First-principles data

cobalt diantimonide (CoSb2) (Pnnm), +2% uniaxial strain along [010] | PBEsol | mean density of states in a window of roughly ±0.2 eV centred on E_F: 0.314 states/eV per atom | strain-induced change in total energy: 5.570 meV atom⁻¹ | uniaxial stress (tension positive): 4.528 GPa
La3AlB (Pm-3m) | PBE | mean density of states in a window of roughly ±0.2 eV centred on E_F: 1.029 states/eV per atom | Voigt–Reuss–Hill shear modulus: 24.95 GPa | aggregate Young's modulus Y (VRH): 63.28 GPa | stiffness matrix element C11: 81.72 GPa | stiffness matrix element C12: 27.28 GPa | stiffness matrix element C44: 23.55 GPa
TaZr2C3 (I4/mmm) | WC | mean density of states in a window of roughly ±0.2 eV centred on E_F: 0.239 states/eV per atom
FeNi3 (Pmmm) | PBEsol | mean density of states in a window of roughly ±0.2 eV centred on E_F: 1.025 states/eV per atom | average Fermi velocity: 2.717 10⁵ m/s | spin polarization near the Fermi level: -66.14 % | maximum site-projected spin moment: 2.644 μB; vs measured: FeNi3 (Pm-3m): ordered moment 2.75 μB (for Fe, neutron diffraction)
Sr2HfRuO6 (C2/m), -2% biaxial strain in the (001) plane | PBE | mean density of states in a window of roughly ±0.2 eV centred on E_F: 0.276 states/eV per atom | spin polarization near the Fermi level: -98.55 % | maximum site-projected spin moment: 1.395 μB | strain-induced change in total energy: 8.901 meV atom⁻¹ | half-trace of the in-plane stress tensor (compression negative): -5.311 GPa
TiTaSi4 (F222), -3% biaxial strain in the (001) plane | PBE | mean density of states in a window of roughly ±0.2 eV centred on E_F: 0.292 states/eV per atom | strain-induced change in total energy: 31.73 meV atom⁻¹ | half-trace of the in-plane stress tensor (compression negative): -12.21 GPa
Hf2MoN3 (Immm) | PBE | mean density of states in a window of roughly ±0.2 eV centred on E_F: 0.369 states/eV per atom
CaBi2Pb (P4/mmm), +1% uniaxial strain along [100], other dimensions held | r²SCAN | mean density of states in a window of roughly ±0.2 eV centred on E_F: 0.523 states/eV per atom | average Fermi velocity: 7.328 10⁵ m/s | strain-induced change in total energy: 0.481 meV atom⁻¹ | uniaxial stress (tension positive): 0.533 GPa
TiCrC (P3m1) | PBE | mean density of states in a window of roughly ±0.2 eV centred on E_F: 0.842 states/eV per atom | average Fermi velocity: 1.757 10⁵ m/s | spin polarization near the Fermi level: -16.68 % | maximum site-projected spin moment: 0.480 μB | orientationally averaged unscreened plasma frequency: 2.670 eV | bare in-plane plasma frequency ω_p,ab: 2.898 eV
CeAsS (P4/nmm) | PBE+D3 | mean density of states in a window of roughly ±0.2 eV centred on E_F: 1.854 states/eV per atom | spin polarization near the Fermi level: 82.56 % | maximum site-projected spin moment: 0.586 μB
CaAgGe (P-62m), +0.5% biaxial strain in the (0001) plane | PBE | mean density of states in a window of roughly ±0.2 eV centred on E_F: 0.573 states/eV per atom | strain-induced change in total energy: 0.319 meV atom⁻¹ | half-trace of the in-plane stress tensor (compression negative): 0.449 GPa
BiFeO3 (R3c), +1% biaxial strain in the (0001) plane, other dimensions held | PBEsol (remark: not the ground state) | mean density of states in a window of roughly ±0.2 eV centred on E_F: 0.622 states/eV per atom | spin polarization near the Fermi level: -59.35 % | maximum site-projected spin moment: 2.902 μB | half-trace of the in-plane stress tensor (compression negative): 3.050 GPa; vs measured: unstrained BiFeO3 (rhombohedrally distorted perovskite, R3c): ordered moment 4.11 μB (single crystal, for Fe)
ScBN2 (P-6m2), on the lattice of AlBN2 | LDA | mean density of states in a window of roughly ±0.2 eV centred on E_F: 0.435 states/eV per atom | average Fermi velocity: 2.738 10⁵ m/s
Au2AgIn2 (P3m1), +4.5% biaxial strain in the (0001) plane | r²SCAN+D3(BJ) | mean density of states in a window of roughly ±0.2 eV centred on E_F: 0.369 states/eV per atom
Hf2CoPt3Si4 (P-4m2), +4.5% biaxial strain in the (001) plane, other dimensions held | PBE | mean density of states in a window of roughly ±0.2 eV centred on E_F: 0.561 states/eV per atom | spin polarization near the Fermi level: -4.21 % | maximum site-projected spin moment: 0.979 μB | strain-induced change in total energy: 58.27 meV atom⁻¹ | half-trace of the in-plane stress tensor (compression negative): 12.27 GPa
Ir4ZrGa3 (Im-3m) | PBEsol | mean density of states in a window of roughly ±0.2 eV centred on E_F: 0.615 states/eV per atom
Pd3Pt3Si2 (Pmmm) | r²SCAN+rVV10 | mean density of states in a window of roughly ±0.2 eV centred on E_F: 0.306 states/eV per atom
Hf4ZrC2N3 (Imm2) | PBE | mean density of states in a window of roughly ±0.2 eV centred on E_F: 0.268 states/eV per atom
Sn3Si5 (R3m) | WC (remark: doubtful) | mean density of states in a window of roughly ±0.2 eV centred on E_F: 0.036 states/eV per atom
rock salt zinc telluride (Fm-3m) | PBEsol | mean density of states in a window of roughly ±0.2 eV centred on E_F: 0.496 states/eV per atom | average Fermi velocity: 6.754 10⁵ m/s
Zn3PAs (Cmme) | optB88-vdW | mean density of states in a window of roughly ±0.2 eV centred on E_F: 0.199 states/eV per atom
Cd5Al3 (Amm2), -1.5% biaxial strain in the (001) plane, other dimensions held | LDA | mean density of states in a window of roughly ±0.2 eV centred on E_F: 0.349 states/eV per atom
GeSiP2Cl2 (Pmm2) | LDA | mean density of states in a window of roughly ±0.2 eV centred on E_F: 0.333 states/eV per atom
TaNb3C2N2 (Pmm2) | LAK | mean density of states in a window of roughly ±0.2 eV centred on E_F: 0.538 states/eV per atom